Simulation summary

According to PET-MAD-S 1.6 (machine-learned potential), wurtzite GaN (space group P63mc) (+1.2% uniaxial strain along [1-100]) has a V/N of 11.4 Å³/atom. Measurements on unstrained GaN (P63mc) find a volume of 11.52 Å³/atom (diffraction).

According to PET-OMat-S (machine-learned potential), MgLa2VO6 (space group R-3) has a V/N of 12.3 Å³/atom.

According to r2SCAN meta-GGA, zinc silicon nitride (space group R3m, No. 160) (at 3 GPa) has a V/N of 10.3 Å³/atom.

At the MACE-MPA-0 (machine-learned potential) level, intermetallic Ti2WNi (space group Fm-3m, No. 225) shows a V/N of 14.7 Å³/atom.